{"formula": "a-InGaZnO4", "case": "O atom (of a hydroxyl; neighbours In at 2.13 Å (which has 5 O), In at 2.19 Å (6 O); H at 0.979 Å; 0.98 Å from the defect) at interstitial H (charge +1; as a hydroxyl; nearest metals Zn at 2.3 Å, In at 2.5 Å, In at 2.6 Å, Ga at 2.8 Å and Zn at 3.0 Å), 1 eV smearing, energy calibration from the experimental ZnO peak position", "xc": "r2SCAN with a full core hole", "remark": "such values missed their lab check; a learned potential made the glass", "O K-edge onset energy (σ = 0.25 Mb) [eV]": 533.22, "normalized first moment of the O K-edge XAS spectrum over 528–548 eV [eV]": 539.02, "energy of the 1st of 2 peaks in the oxygen K-edge X-ray absorption spectrum [eV]": 535.6, "energy position of oxygen K-edge XANES peak 2 of 2 [eV]": 539.9}
{"formula": "a-SiO2 (4.1 OH/nm²)", "case": "MoCl5 adsorbed on a full inhibitor layer of pivalic acid (bound by tBuCOOH + OH* → C5H9O2* + H2O; 2.8 per nm²), less one molecule per cell,, slab cell with a surface area of 1.45 nm²", "xc": "transition-state theory on r2SCAN+rVV10", "remark": "not checked against measurements; one patch of a glass that a learned potential made; the slab has a lower form; with estimated vibrations", "Arrhenius activation energy of molecular desorption at 400 °C [eV]": 1.03, "log10 of the pre-exponential factor for molecular desorption in s⁻¹ at 400 °C": 17.5, "decadic logarithm of the molecular desorption rate constant in s⁻¹ at 250 °C": 7.6, "decadic logarithm of the molecular desorption rate constant in s⁻¹ at 400 °C": 9.8, "decadic logarithm of the molecular desorption rate constant in s⁻¹ at 550 °C": 11.2}
{"formula": "TiN(100)-supported Ru_5 cluster (bare support)", "case": "lowest-energy isomer identified, without surface reaction", "xc": "DFT (PBEsol)", "remark": "the same calculation in r2SCAN+rVV10 missed its lab check", "−E_form per atom of the adsorbed cluster, relative to isolated adatoms (positive = stable) [eV]": 1.29, "E_(N−1) + E1 − EN (adsorbed clusters and isolated adatom) [eV]": 2.08, "E_f/atom, referenced to the bulk metal [eV]": 1.93, "per-atom atomization energy of the supported cluster, to free atoms and the bare surface [eV]": 5.84, "binding energy relative to separate adsorbed clusters of 3 and 2 atoms (positive if bound) [eV]": 2.75}
{"formula": "gas-phase dissociative electron attachment e⁻ + HSCH2CH2SH → CH2CH2SH⁻ (as loosely held pieces) + SH", "case": "parent molecule: 1,2-ethanedithiol", "xc": "B2GP-PLYP-D3(BJ)//ωB97X-D3(BJ)", "remark": "not checked against measurements", "thermochemical reaction threshold ΔE(0 K) [eV]": 1.04}
{"formula": "Co(CO)3(NO) adsorbed on Co/Si-terminated CoSi(100) precovered with 6.8 Cl per nm²", "case": "1.17 nm² cell", "xc": "optB88-vdW//rev-vdW-DF2", "remark": "the same calculation in rev-vdW-DF2 missed its lab check on clean surfaces; the surface itself rearranges; a bond is so stretched that an adsorbate may be little more than its pieces; the layer rearranges into a higher form than its reference, and a lower one may exist", "Ead (negative = bound) [eV]": -1.45}
{"formula": "bare (110)-oriented molybdenum surface", "case": "Ge atom (in GeH; bonded to H, and to 4 Mo of the surface) of reacted GeH4 (split into GeH (on Mo) and 3 × H (on Mo)), at a coverage of 0.89/nm²", "xc": "RPBE ΔSCF on r2SCAN+rVV10 geometries", "remark": "its lab check passed, but had no case like this; a 3p hole stands in for the 3d one; other products may be lower", "BE(Ge 3d5/2) relative to the Fermi edge with single-line experimental calibration [eV]": 28.57}
{"formula": "amorphous In-Zn oxide (In:Zn = 1:2)", "case": "Zn atom (neighbours O at 1.93, 1.97 and 1.99 Å; H at 1.60 Å; nearest metal In at 2.82 Å; 1.6 Å from the defect) at interstitial H (charge -1; as H on metal; nearest metals Zn at 1.6 Å, In at 2.0 Å, Zn at 2.3 Å, Zn at 2.8 Å and In at 3.3 Å)", "xc": "LAK ΔSCF on r2SCAN geometries", "remark": "not checked against measurements; a learned potential made the glass; usually not the lowest form at this charge; without the cell's charged background, about 0.2 eV higher per unit of positive charge", "Zn 2p XPS binding energy shift vs. the mean over Zn atoms in the defect-free film [eV]": -0.07}
{"formula": "L12 LaTl3", "case": "r2SCAN-relaxed structure", "xc": "hybrid DFT (HSE06)", "areal ballistic conductance for transport normal to the (001) plane [×10¹⁵ S/m²]": 0.556, "areal ballistic conductance for transport normal to the (110) plane [×10¹⁵ S/m²]": 0.561, "areal ballistic conductance for transport normal to the (111) plane [×10¹⁵ S/m²]": 0.552}
{"formula": "neutral Si–N hydrolysis of Si(NH2)(OH)2-NH2 (Si3N4 cluster model) in water", "case": "associative route in pure H₂O, 3 explicit waters in addition to the reactants", "xc": "PBE0-D3(BJ)/SMD//B3LYP-D4", "remark": "this method missed its lab check; the change with temperature is unreliable; ωB97M-V's Si-N barriers are far below those from measured etch rates", "log10 of the Eyring rate constant per bond (s⁻¹) in pure water at 80 °C": 3.8, "log10 of the Eyring rate constant per bond (s⁻¹) in pure water at 160 °C": 3.8}
{"formula": "zinc-blende GaP", "sg": "F-43m", "case": "interstitial W", "xc": "G₀W₀@r2SCAN + r2SCAN relaxation energies", "remark": "a lower state may be missing; spin-orbit coupling matters here, and is left out; less sure for a partly filled d or f shell; not converged with the cell's size; not checked against measurements", "(+1/0) defect level above the top of the valence band [eV]": 1.15}
{"formula": "interstitial oxygen in amorphous indium gallium zinc oxide (In:Ga:Zn = 3:2:1)", "case": "at a site where it rests at charge 0 as a peroxide ion, with O bonded to Ga at 1.91 Å, In at 2.16 Å, and O bonded to Zn at 1.98 Å, Ga at 2.01 Å", "xc": "HSE06 (relaxed in HSE06)", "remark": "a learned potential made the glass; not checked against measurements, and a related check on crystals missed; one site in one model", "correlation energy U [eV]": -1.03}
{"formula": "bare (100)-oriented silicon surface with asymmetric dimers in a primitive (2×2) pattern", "case": "Si atom (in H2ISi; bonded to 2 H and I, and to Si of the surface) of reacted SiH2I2 (split into H2ISi (on Si) and I (on Si)), at a coverage of 0.85/nm²", "xc": "r2SCAN ΔSCF on r2SCAN+rVV10 geometries", "remark": "not checked against measurements; other products may be lower; less sure, as electrons probably drifted into a level that the hole pulls down", "EB(Si 2p3/2) − EB(Si 2p3/2, Si bonded to 2 H and 2 I in SiH2I2 gas) [eV]": -1.96, "Si 2p3/2 final-state shift with respect to Si bonded to 2 H and 2 I in the free SiH2I2 molecule [eV]": -2.03}
{"formula": "pair of neutral N and Ba atoms in vacuum", "case": "zero of energy at infinitely separated atoms, lowest electronic state obtained", "xc": "scalar-relativistic r2SCAN", "remark": "not checked against measurements", "two-body interaction energy at 1.8 Å separation [eV]": -2.736}
{"formula": "a-In–Ga–Zn–O with cation ratio In:Ga:Zn = 1:2:1", "case": "Zn atom (bonded to 4 O; 3.78 Å from the defect) at an O vacancy holding two H (charge 0; as two H on metals; the missing O was bonded to 1 In, 2 Ga and 1 Zn; nearest metals Zn at 1.9 Å, Ga at 2.0 Å, In at 2.2 Å, Ga at 3.0 Å and Ga at 3.2 Å)", "xc": "HSE06 on r2SCAN geometries", "remark": "such values missed their lab check; a learned potential made the glass; includes a lasting rearrangement of the glass", "⁶⁷Zn NMR quadrupolar coupling parameter C_Q [MHz]": -11.7}
{"formula": "vacuum-separated HfO2 (111) slab containing 5 cation planes and constructed from the non-centrosymmetric orthorhombic structure (space group Pca2_1)", "case": "polar c axis, F⁻ adsorption on the positive face and F-for-O substitution on the negative face, 1 of each per 45 Å² surface cell", "xc": "r2SCAN on r2SCAN+rVV10 geometries", "remark": "not checked against measurements", "surface energy (mean of both faces, relative to the crystal and free HF and H2O at 0 K) [J/m^2]": 0.88, "E − E_ref (ref.: bulk monoclinic P21/c with isolated HF and H2O at 0 K) [meV per cation]": 308.6, "bulk energy of the parent phase with respect to monoclinic P21/c bulk [meV per cation]": 61.7, "ΔE_rxn per surface charge pair for bare slab + HF → modified slab + H2O [eV]": -3.481, "difference in vacuum energy level, positively poled face minus negatively poled face [eV]": 0.66}
{"formula": "bare Ru(0001)", "case": "reaction TiCl4 → TiCl3* + Cl* at a full inhibitor layer of acetic acid (bound by AcOH → C2H3O2* + ½ H2; 7.6 per nm²), 1.57 nm² cell, gas at 10 Pa", "xc": "transition-state theory on rev-vdW-DF2//r2SCAN+rVV10", "remark": "not checked against measurements; the adsorbed precursor is ionized, so this holds only at about one per cell; the inhibitors move aside, over an unknown barrier; with estimated vibrations", "log10(k/s⁻¹) from the adsorbed state at 250 °C": -11.0}
{"formula": "otherwise hydrogen-terminated Si(001) 2x1 surface", "case": "reaction SiH4(g) → SiH3* + H* (dissociative adsorption; SiH3 goes to the Ge atom and H to the Si atom) at the two atoms of one dimer (bare Si and bare Ge), lateral cell area of 2.36 nm²", "xc": "transition-state theory on HSE06-D3(BJ)//r2SCAN+rVV10", "remark": "r2SCAN+rVV10 missed its lab check on barriers", "lg(k/s⁻¹), adsorbed state → TS, at 800 °C": 10.7, "lg(k/s⁻¹), adsorbed state → TS, at 1000 °C": 11.0}
{"formula": "gas-phase ion-pair formation e⁻ + CHCl=CHCl → CHCl⁺ + CHCl⁻ + e⁻", "case": "parent molecule: (Z)-1,2-dichloroethylene", "xc": "B2GP-PLYP-D3(BJ)//ωB97X-D3(BJ)", "remark": "not checked against measurements", "thermochemical reaction threshold ΔE(0 K) [eV]": 14.46}
{"formula": "Cl on O's site in amorphous Ga-Zn oxide (Ga:Zn = 2:1)", "case": "at an O site originally bonded to Ga at 1.84 Å, Ga at 1.88 Å, Zn at 1.96 Å, Fermi level at the conduction band minimum, against ½Cl2 and ½O2", "xc": "HSE06 (relaxed in HSE06)", "remark": "a learned potential made the glass; not checked against measurements; one site in one model", "E_form, charge state +1 [eV]": 2.43}
{"formula": "Si–O bond cleavage in Si(OH)3-OPO(OH)2 (a cluster model of phosphosilicate glass) by H3PO4 in aqueous solution", "case": "explicit solvation by 3 further H2O, 1 mol dm⁻³ etchant, by an associative mechanism", "xc": "LC-ωPBE-D3(BJ)/SMD//B3LYP-D4", "remark": "this method missed its lab check", "ΔGRC relative to isolated reactants (T = 25 °C) [kJ mol⁻¹]": -7.2, "Gibbs energy of activation Δ‡G for TS1 measured from the isolated reactants (formation of the Si-O bond, 25 °C) [kJ mol⁻¹]": 17.9, "ΔGIM relative to the sum of the isolated reactants (adduct intermediate, T = 25 °C) [kJ mol⁻¹]": 12.2, "ΔG of TS2 vs. separated reactants (Si–O cleavage, 25 °C) [kJ mol⁻¹]": 21.5, "relative free energy of the product complex (PC) at 25 °C, with the sum of the isolated reactants set to zero [kJ mol⁻¹]": -1.4}
{"formula": "Ge dangling bond back-bonded to three Ge atoms near the GeO2/Ge(001) interface", "case": "0.9 Å into the Ge from interface 1, total charge 0, reaction: Ge-H + HF → Ge-F + H2", "xc": "r2SCAN + harmonic transition-state theory", "remark": "one path at one site in one model; only H's modes are counted; no tunnelling; not checked against measurements", "hydrogen-to-deuterium isotope effect on the forward reaction rate at 125 °C": 3.2, "hydrogen-to-deuterium isotope effect on the forward reaction rate at 400 °C": 2.1, "hydrogen-to-deuterium isotope effect on the backward reaction rate at 125 °C": 2.0, "hydrogen-to-deuterium isotope effect on the backward reaction rate at 400 °C": 2.0}
{"formula": "hafnon (hafnium silicate)", "case": "F_O center, charge 0, spin 1/2, about Cs symmetry, nucleus: Si with 3 O at 1.61 to 1.62 Å and 1 Si at 2.66 Å, with the most spin", "xc": "hybrid DFT (HSE06)", "remark": "this charge is never the stable one; the isotropic part lacks core polarization", "²⁹Si a_iso [MHz]": -802, "b(²⁹Si) (A∥ = a + 2b) [MHz]": -49.2}
{"formula": "single copper adatom on Ta(110) whose surface layer is a quarter Ge", "xc": "transition-state theory on PBEsol with r2SCAN+rVV10's prefactor", "remark": "not checked against measurements; the clean slab's structure differs between functionals; the added element's arrangement is assumed", "single-path hopping rate in the most favourable direction at 25 °C [s⁻¹]": 8300, "single-path hopping rate in the most favourable direction at 100 °C [s⁻¹]": 460000, "single-path hopping rate in the most favourable direction at 250 °C [s⁻¹]": 4.4e+07, "single-path hopping rate in the most favourable direction at 400 °C [s⁻¹]": 5.5e+08}
{"formula": "Cu_Se defect in a free-standing 2H-MoSe2 monolayer", "xc": "dielectric-dependent range-separated hybrid r2SCAN", "remark": "such values missed their lab check", "(+1/0) defect level above the top of the valence band [eV]": 0.81, "(+1/0) defect level below the bottom of the conduction band [eV]": 1.63, "CTL (+1/0) w.r.t. vacuum [eV]": -5.18, "(0/-1) defect level above the top of the valence band [eV]": 1.67, "(0/-1) defect level below the bottom of the conduction band [eV]": 0.77, "CTL (0/-1) w.r.t. vacuum [eV]": -4.32}
{"formula": "iridium monosilicide (100)", "sg": "Pnma", "case": "outer planes as cut: Ir2/Si/Si/Ir2 at depths of 0.0/1.0/1.8/2.8 Å, axes: 5.6 × 3.3 × 6.3 Å", "experiment": "IrSi (Pnma): work function = 5.08 eV (photoemission in UHV)", "xc": "RPBE//rev-vdW-DF2", "remark": "not checked against measurements", "vacuum work function [eV]": 4.84}
{"formula": "gaseous SnH2(OMe)", "case": "name: dihydrido(methoxo)tin", "xc": "ωB97X-D3(BJ)", "shortest central atom–ligand distance d(Sn–H) [Å]": 1.716, "center-to-ligand d_max(Sn–H) [Å]": 1.727, "R_Sn–O [Å]": 1.969, "H-Sn-H bond angle [deg]": 112, "narrowest H–Sn–O angle [deg]": 103, "maximum H–Sn–O valence angle [deg]": 105}
{"formula": "bare (0001)-oriented cobalt surface", "case": "C atom (in C2H5; bonded to 3 H and C, and to Co of the surface) of reacted AlEt3 (split into C4H10Al (on Co) and C2H5 (on Co)), at a coverage of 1.19/nm²", "xc": "r2SCAN on r2SCAN+rVV10 geometries", "remark": "other products may be lower", "C Bader charge (ground state) [e]": 0.00, "Q_Bader of C (final state, incl. core-hole charge) [e]": -1.10, "Bader electrons gained by the adsorbate upon core-hole creation (overestimates the charge transfer)": 0.59}
{"formula": "NbCl5* + SiH3* → NbCl4* + SiH3Cl* on NbSi2(10-12) (Si termination)", "xc": "harmonic transition-state theory on optB88-vdW//rev-vdW-DF2", "remark": "the same calculation in rev-vdW-DF2 missed its lab check on barriers; only an estimate, as no saddle converged; further bonds break past the saddle", "common logarithm of the rate constant of the forward reaction in s⁻¹ per site, at 200 °C and unit coverages": -2.0, "common logarithm of the rate constant of the forward reaction in s⁻¹ per site, at 300 °C and unit coverages": 0.7, "common logarithm of the rate constant of the forward reaction in s⁻¹ per site, at 400 °C and unit coverages": 2.7, "log10 of the reverse reaction rate per site in s⁻¹ at unit coverages and 300 °C": 0.7}
{"formula": "reaction Si3H8* + Cl* → SiH3SiH2SiH2* + HCl* on Mo/Si-terminated tetragonal MoSi2(110)", "xc": "rev-vdW-DF2", "remark": "this method missed its lab check; an adsorbate has partly split", "energy barrier measured from the isolated adsorbed reactants [eV]": 1.10}
{"formula": "fifth transition state in the aqueous oxidation of the Si-H bond of Si(NH2)3-H (a cluster model of hydrogen-rich nitride or polysilazane) by H2O2", "case": "3 further explicit waters, etchant at 1 mol/L, multistep oxidation; at this point: H-O forms, Si-H breaks, O-O breaks and H transfer", "xc": "ωB97M-V/SMD//B3LYP-D4", "remark": "probably too high, as this functional overestimates saddles with a long O-O bond", "Si–H(leaving group) Wiberg bond index": 0.52, "IAO partial charge of the central Si [e]": 1.60, "IAO partial charge of the leaving hydrogen atom [e]": -0.19}
{"formula": "bare Pt(111)", "case": "surface Pt atom (bonded to 9 Pt, and to Cl of the adsorbate; level with the adsorbate-free surface's top heavy atom; one of 3 alike) beside reacted SiMe3Cl (split into C3H9Si (on Pt) and Cl (on Pt)), coverage 0.94 per nm²", "xc": "r2SCAN on r2SCAN+rVV10 geometries", "remark": "other products may be lower", "Pt Bader charge (ground state) [e]": 0.04, "Q_Bader of Pt (final state, incl. core-hole charge) [e]": 0.09}
{"formula": "layered hexagonal (held flat) GaN with Mg on 8.33% of the cation sites and Zr on 8.33% of the cation sites", "case": "stress-free, one quasi-random Ga40Mg4Zr4N48 cell", "xc": "HSE06 on r2SCAN+rVV10 geometries", "remark": "this method missed its lab check", "computed VBM–CBM gap (counting any defect levels) [eV]": 2.56}